{"formula": "ZnCdMg2O4", "sg": "P3m1", "xc": "revPBE", "calculated bandgap energy [eV]": 0.91}
{"formula": "AlGa2As3", "sg": "P3m1", "case": "on the lattice of Ga2AlP3", "xc": "DFT (PBE)", "calculated bandgap energy [eV]": 1.15}
{"formula": "cubic SnBaO3", "sg": "Pm-3m", "case": "-1.5% biaxial strain in the (111) plane", "xc": "rigid-ion Morse (force field)", "cell volume per atom [Å^3/atom]": 13.8, "expt.": "unstrained SnBaO3 (Pm-3m): volume = 13.87 Å³/atom (diffraction)"}
{"formula": "NbHf5C6", "sg": "C2/m", "xc": "MACE-MPA-0 (machine-learned potential)", "E_form [eV atom⁻¹]": -0.96}
{"formula": "Y4As3F3", "sg": "P2/m", "xc": "DFT (PBE)", "E_form [eV atom⁻¹]": -2.35}
{"formula": "NbAlO4", "sg": "Cmmm", "xc": "DFT-LDA", "lowest zone-center optical phonon frequency (negative if imaginary) [1/cm]": 58.44, "direction-averaged optical dielectric constant": 5.143, "directionally averaged long-wavelength refractive index": 2.268}
{"formula": "HfZrS4", "case": "sheet", "xc": "HSE06@PBE", "electron affinity (EA) [eV]": 4.84}
{"formula": "Li2CdSnPb2", "sg": "R3m", "xc": "MACE-MPA-0 (machine-learned potential)", "bulk modulus B [GPa]": 29}
{"formula": "SbMnSe3", "sg": "C2/m", "xc": "DFT-LDA", "net magnetization [μB per atom]": 0.00}
{"formula": "FeCoPtNi", "sg": "Pmm2", "xc": "DFT (PBEsol)", "density of states N(E) averaged over approximately EF ± 0.2 eV [states/eV per atom]": 1.023, "mean Fermi velocity ⟨vF⟩ [10⁵ m/s]": 2.774, "spin polarisation near the Fermi level [%]": -60.31, "maximum local spin moment [μ_B]": 2.749}
{"formula": "SbP4TaO10", "sg": "Pc", "xc": "DFT (PBE)", "calculated smallest direct gap [eV]": 1.656}
{"formula": "TaAlO4", "sg": "Cmmm", "xc": "DFT (PBEsol)", "ΔE (vs. C2/m phase) [meV/atom]": 47.39}